Computed values

## PbMg (Pmma, orthorhombic)
DFT-PBEsol results
computed band-gap energy: 0.00 eV

## RuHfSr₂O₆ (C2/m, monoclinic), +1.5% biaxial strain in the (001) plane
MS2 results
computed band-gap energy: 0.00 eV

## ordered Si₀.₅Ge₀.₃₇₅Sn₀.₁₂₅ (Pmm2, orthorhombic)
HSEsol results
computed band-gap energy: 0.53 eV

## 2H-stannic sulfide (P-3m1, trigonal), +0.5% uniaxial strain along [1-100]
DFT-HSE06 results
computed band-gap energy: 1.86 eV
measured: unstrained SnS2 (CdI2 type, berndtite, P-3m1): band gap 2.2 eV

## CaAl2Si2-type BaCd2As2 (P-3m1)
HSE06@PBE results
computed band-gap energy: 0.89 eV
measured: band gap 0.73 eV (powder, photoluminescence)

## GaP (gallium monophosphide) (R-3m, rhombohedral)
revPBE results
computed band-gap energy: 0.83 eV
measured: GaP (F-43m): band gap 2.24 eV (300 K)

## GaBO2S (Ima2), +2.4% shear strain between [010] and [001]
HSE06@PBE results
computed band-gap energy: 2.72 eV

## Sb₂Se₂Te, 2D sheet, +1.5% biaxial strain in its plane
DFT (LDA) results
computed band-gap energy: 0.53 eV

## AuLiSb (P4/nmm, tetragonal)
rev-vdW-DF2 results
computed band-gap energy: 0.00 eV

## KNaTaNbO6 (Pmmm)
HSE06@PBE results
computed band-gap energy: 3.66 eV

## α-gallium(III) phosphate (P3₁21, trigonal), +0.75% biaxial strain in the (0001) plane
DFT-PBE results
computed band-gap energy: 4.37 eV
measured: unstrained GaPO4 (P3121): band gap 7.1 eV

## Co₈AlMo₂Ti (P3m1, trigonal)
rev-vdW-DF2 results
computed band-gap energy: 0.00 eV

## Na₂GeO₃ (sodium metagermanate) (Cmc2₁, orthorhombic), at 15 GPa
HSE06@PBE results
computed band-gap energy: 5.54 eV

## Rb2O6IBr (R3m), +1% biaxial strain in the (10-10) plane
HSE06@PBE results
computed band-gap energy: 4.67 eV

## α-aluminum(III) oxide, at 15 GPa
DFT-r2SCAN results
computed band-gap energy: 7.77 eV
measured: Al2O3 (hR10, R-3c) at ambient pressure: band gap 8.7 eV (ceramic, >99% purity)

## Hf₂ZnMgO₆ (R3, rhombohedral)
DFT-PBE results
computed band-gap energy: 4.32 eV

## NbScBa₄Se₈ (C2/m, monoclinic)
revTPSS results
remark: doubtful: the gap is so narrow that the bands may be crossed or inverted
computed band-gap energy: 0.05 eV

## tetragonal caesium lead triiodide
B3LYP results
computed band-gap energy: 2.46 eV

## InSc₄Y₂N₇ (I4mm, tetragonal), +0.75% shear strain between [100] and [001]
DFT-r2SCAN results
computed band-gap energy: 0.53 eV

## NaBrF₆ (R-3, rhombohedral)
PBE0@PBE results
computed band-gap energy: 5.62 eV

## ordered Ge₂.₅Si₀.₅N₄ (R-3m, rhombohedral), +3% biaxial strain in the (0001) plane, other dimensions held
DFT-PBEsol results
computed band-gap energy: 1.60 eV

## orthorhombic perovskite barium metatitanate, -0.8% biaxial strain in the (001) plane
DFT-HSE06 results
computed band-gap energy: 3.57 eV
measured: unstrained BaTiO3 (tetragonal, P4mm): band gap 3.2 eV

## Ga2NAs (P3m1), -2.4% biaxial strain in the (0001) plane
rSCAN results
computed band-gap energy: 0.00 eV

## LiNiVO₄ (lithium nickel vanadate) (Cmcm, orthorhombic), +3.6% shear strain between [010] and [100]
DFT-PBE results
computed band-gap energy: 0.95 eV

## Zn4S3Se (P3m1)
HSE06@PBE results
computed band-gap energy: 2.47 eV

## MnFCl (F-43m, cubic)
PBE+U results
remark: not the ground state
computed band-gap energy: 3.52 eV

## MoTiSe₄ (P-6m2, hexagonal), -1% uniaxial strain along [0001]
GFN1-xTB (tight binding) results
remark: doubtful: it relaxed to a cell whose proportions differ from the given one's by over 8%
computed band-gap energy: 0.00 eV

## TiTa8AlC6 (P-6m2), -1.2% biaxial strain in the (0001) plane
DFT-PBEsol results
computed band-gap energy: 0.00 eV

## half-Heusler titanium cobalt antimonide
B3LYP results
computed band-gap energy: 1.95 eV

## FeN (Fm-3m), on the lattice of VN
DFT-r2SCAN results
computed band-gap energy: 0.00 eV

## PbAl2HfO6 (R32), on the lattice of BaAl2HfO6
DFT-PBEsol results
computed band-gap energy: 2.32 eV

## TiN (titanium(III) nitride) (P6₃/mmc, hexagonal)
RPBE results
computed band-gap energy: 0.00 eV
measured: TiN (phase not stated): band gap 0 eV (metallic, no gap)